DFT results

Mg2Al3CrS8 (R-3m) by HSE06 → phonon mean free path at 50% cumulative lattice thermal conductivity at 300 K (BTE, HSE06) 89.4 nm, proportion of heat-carrying phonon scattering due to 4-phonon interactions at 300 K (Peierls-Boltzmann equation, HSE06 hybrid functional) 4.1 %
orthorhombic TaSm3O7 (C2221, orthorhombic) by r2SCAN+rVV10 → E_form -3.71 eV atom⁻¹
NaGaTe2 (I4/mcm) by AMSET without the carriers' screening of phonons (r2SCAN's bands fitted to HSE06's, with spin-orbit coupling) → AMSET hole drift mobility at T = 600 K 12 cm² V⁻¹ s⁻¹, peak thermoelectric power factor (PF) for holes calculated with AMSET at 600 K 9.1 μW/(cm K²), p-type Seebeck coefficient S (10¹⁹ cm⁻³, 600 K, AMSET) 415 uV/K, maximum p-type thermoelectric figure of merit at 600 K (assumed κ_L) 0.42, AMSET-calculated p-type mobility at 600 K along the axis with the second-highest mobility 13 cm² V⁻¹ s⁻¹, hole POP scattering rate at 600 K (undoped crystal) 233.3 per ps
tetragonal AlTlTe2 (I4/mcm, tetragonal) by DD-r2SCANH with spin-orbit coupling → calculated VBM–CBM gap 1.06 eV
In2TeSe4 (I4/m) by r2SCAN with independent particles and HSE06's gap, at long wavelengths → long-wavelength birefringence in the independent-particle approximation 0.570, n(0) (IPA) 3.05
chalcopyrite ZnSnP2 (I-42d) by HSEsol → calculated VBM–CBM gap 1.74 eV; vs observed: band gap = 1.45 eV (chalcopyrite, 300 K, direct, undoped)
BaPd3Sb2 (C2/m) by r2SCAN+rVV10, for the best-conducting or the mean polarisation (remark: above a zero of ε1 at 2.90 eV that is too damped to count) → lowest plasmon energy (best-conducting or mean polarization) 12.26 eV
monoclinic Ga2S3 (Cc) by r2SCAN+rVV10 → E_form -0.82 eV atom⁻¹; vs observed: formation enthalpy = -122.8 kcal/mol (298 K)
rhombohedral InY3O6 (R-3, rhombohedral) by r2SCAN+rVV10 → E_form -3.41 eV atom⁻¹
tetragonal Pd4Y2P3 (I-4m2, tetragonal) by r2SCAN → E_form -1.12 eV atom⁻¹
CuPt2S4 (P2/m) by r2SCAN → κ_L along the highest-κ direction at 300 K (r2SCAN, BTE) 11.73 W m-1 K-1
monoclinic bismuth(III) telluride (C2/m, monoclinic) by r2SCAN+rVV10 → calculated VBM–CBM gap 0.34 eV; vs observed: Bi2Te3 (rhombohedral, R-3m): band gap = 0.14 eV (ceramic, 300 K, FTIR optical absorption)
rhombohedral AlLa3O6(21-31) (R-3, rhombohedral) by r2SCAN → E_surf 0.81 J/m2
tetragonal Ga2MgTe4 (I-4, tetragonal) by r2SCAN+rVV10 → volume per atom 31.9 Å³ per atom
Cr3Si-type AlMo3(221) by r2SCAN → E_surf 3.23 J/m2
TaGe2 (P6222) by G0W0 from r2SCAN → G0W0 electron lifetime at 2 eV 13.6 fs, hot-electron inelastic mean free path at 2 eV calculated with G0W0 4.8 nm, hot-electron inelastic mean free path at 5 eV calculated with G0W0 1.2 nm, G0W0 quasiparticle lifetime of holes 2 eV below the Fermi level 14.6 fs, hole IMFP at 2 eV (G0W0) 4.7 nm
TiNb2C2 (R-3m) by r2SCAN → incompressibility 236 GPa
InCl2 (Pnna) by r2SCANh → static dielectric constant 13.6
orthorhombic Al2ZnGeN4 (Pmn21, orthorhombic) by r2SCAN+rVV10 → mean linear thermal expansion coefficient at 300 K within the full quasi-harmonic approximation (r2SCAN) 3.8 ppm/K, proportion of the positive part of the thermal expansion coefficient α at 300 K cancelled by phonons with Grüneisen parameter γ < 0, from the r2SCAN functional 0.00 %, lowest linear thermal expansion coefficient in any direction at 300 K (r2SCAN) 3.2 ppm/K, largest principal thermal expansion coefficient at 300 K calculated with r2SCAN 4.5 ppm/K, thermal expansion coefficient along the axis of lowest expansion at 300 K from dispersion-corrected r2SCAN 3.2 ppm/K
ZnMoO4 (P2/c) by r2SCAN → calculated density 5.72 g/cc, ΔE vs. competing phases -28 meV/atom, cohesive energy E_c 5.04 eV atom⁻¹; vs observed: ZnMoO4 (P-1): density = 4.34 g/cm³
tetragonal AgNdTe2 (P-421m, tetragonal) by r2SCANh, of the electrons alone, at long wavelengths → birefringence 0.140, real part of the refractive index 2.979
orthorhombic Pb7SiO16 (Immm, orthorhombic) by r2SCAN → magnetization M 0.00 μB/atom
monoclinic RuCuAg2O4 (P2/m, monoclinic), double counting: following, kelvin: 600 by r2SCAN+DMFT at 600 K → magnetic-ion character at the poorer band edge in DMFT, set to 0 if gapless or if a wide band determines the gap 0.00 %
tetragonal Al5Ni2Zr(101) (I4/mmm, tetragonal), NSP calculation by r2SCAN+rVV10 → E_vac − E_F 4.56 eV